Simulation summary

According to r²SCAN, Pt3Tl2 in P63/mmc has an enthalpy of formation of -0.16 eV/atom.
At the r²SCAN level, orthorhombic MnCo5Al6 in Cmmm, no. 65 shows an enthalpy of formation of -0.47 eV/atom.
According to r2SCAN+rVV10, Ta3N5 in Cmcm has an enthalpy of formation of -1.32 eV/atom. Measurements on Ta3N5 (Cmcm) find a formation enthalpy of -849.8 kJ/mol (powder, high-temperature oxide melt drop solution calorimetry).
According to r²SCAN, tetragonal ScMgAl2 in P4/mmm, no. 123 has an enthalpy of formation of -0.36 eV/atom.
According to r2SCAN+rVV10, hexagonal FeInO3 in P63/mmc has an enthalpy of formation of -1.81 eV/atom.
At the r²SCAN level, orthorhombic Sr3Sn5 in Cmcm, no. 63 shows an enthalpy of formation of -0.63 eV/atom.
According to PBEsol, trigonal ScTi2N3 in P-3m1, no. 164 has an enthalpy of formation of -1.98 eV/atom.
According to r2SCANh, hexagonal NaLaSn in P63/mmc, no. 194 has an enthalpy of formation of -0.71 eV/atom.
According to HSEsol, BiIn15Te8Se16 in P1 (no spin) has an enthalpy of formation of -0.52 eV/atom.
According to r²SCAN, Ba3V2O7 in I4/mmm has an enthalpy of formation of -2.96 eV/atom.
According to r2SCAN+rVV10, rhombohedral Zr3O in R-3c, no. 167 has an enthalpy of formation of -1.55 eV/atom.
At the r²SCAN level, LaFeAsO in P4/nmm shows an enthalpy of formation of -2.01 eV/atom.
According to r²SCAN, Ti6ZnGa in Pmm2 has an enthalpy of formation of -0.13 eV/atom.
According to r²SCAN, cubic rhodium metal in Fm-3m, no. 225 (spin polarization neglected) has an enthalpy of formation of 0.00 eV/atom.
At the r²SCAN level, Sc3Cu4Ge4 in Immm shows an enthalpy of formation of -0.61 eV/atom.
At the HSE06 level, CuSbS3 in Pnma shows an enthalpy of formation of -0.18 eV/atom.
At the r2SCAN+U+rVV10 level, monoclinic CuAs2O6 in C2/m, no. 12 shows an enthalpy of formation of -1.28 eV/atom.
At the r²SCAN level, L13 Pt3Cu shows an enthalpy of formation of -0.14 eV/atom.
According to r²SCAN, Li8Mn4O11 in P1 has an enthalpy of formation of -2.21 eV/atom.
According to r²SCAN, tetragonal Y3Co4B4N3 in I4/mmm, no. 139 has an enthalpy of formation of -0.99 eV/atom.
According to r²SCAN, Cs2LiVO4 in Cmc21 has an enthalpy of formation of -2.45 eV/atom.
At the r²SCAN level, rhombohedral ErNb2Fe9 in R-3m, no. 166 shows an enthalpy of formation of -0.03 eV/atom.
At the r²SCAN level, triclinic Zn18IrW17N36 in P1, no. 1 shows an enthalpy of formation of -0.34 eV/atom.
According to r²SCAN, trigonal V5Au in P-3c1, no. 165 has an enthalpy of formation of -0.12 eV/atom.